At the r²SCAN+rVV10 level, Sn2S3Te (P3m1) shows a ρ$_{calc}$ of 5.047 g/cm3, an average nearest-neighbor distance ⟨d$_{NN}$⟩ of 2.650 Å, a cell parameter a of 3.762 Å, a lattice constant c of 12.38 Å and an average Sn-site bond length (first coordination sphere) of 2.604 Å.

At the PBEsol level, InSb-I (+1.2% uniaxial strain along [001]) shows an atomic volume of 34.8 Å³ per atom. In the lab, unstrained InSb (F-43m) shows a volume of 34.12 Å³/atom (diffraction).

At the MACE-MPA-0 (machine-learned potential) level, BaSr3ZnAu (Pmm2) shows a θ$_{D}$ from the mean sound velocity of 123.9 K.

According to PBEsol, Nb$_{2}$AsP (Pc) (+5.4% shear strain between [100] and [010]) has a lowest zone-centre optic mode frequency (negative when imaginary) of 135.0 1/cm.